Li$_2$RhGa in F$\bar{4}$3m; vdW-DF-cx; volume: 13.4 Å^3/atom [experiment: volume 13.72 Å³/atom (diffraction)]
Al, (110) plane strained biaxially by +0.5%; GGA-PBEsol (remark: doubtful: the k-mesh, or the interpolation on it, may be too coarse); volume: 16.2 Å^3/atom [experiment: unstrained Al (Fm-3m): volume 16.41 Å³/atom (diffraction)]
ScGa$_2$AlN$_4$ in P$\bar{4}$m2; PET-OMat-S (machine-learned potential); volume: 12.2 Å^3/atom
hexagonal NiSe in P6$_3$/mmc; GGA-PBEsol; volume: 14.7 Å^3/atom [experiment: volume 15.51 Å³/atom (diffraction)]
rocksalt ScS; PBE+SOC; volume: 17.8 Å^3/atom [experiment: volume 17.23 Å³/atom (diffraction)]
AlAs; LDA; volume: 22.3 Å^3/atom [experiment: volume 22.67 Å³/atom (diffraction)]
HfZrC2 in P4/mmm; GGA-PBEsol; volume: 12.5 Å^3/atom
TiCuAl$_2$ in P4/mmm; GGA-PBEsol; volume: 14.3 Å^3/atom
AuGaO$_2$ in R$\bar{3}$m; GGA-PBEsol; volume: 12.0 Å^3/atom
zinc-blende SiGe in F-43m; CHGNet 0.3.0 (machine-learned potential); volume: 22.1 Å^3/atom
Pt, (001) plane strained biaxially by -1.5%; r²SCAN; volume: 15.2 Å^3/atom [experiment: unstrained Pt (Fm-3m): volume 15.08 Å³/atom (diffraction)]
YB$_6$ in Pm$\bar{3}$m, (001) plane strained biaxially by +3%; PET-MAD-S 1.6 (machine-learned potential); volume: 10.2 Å^3/atom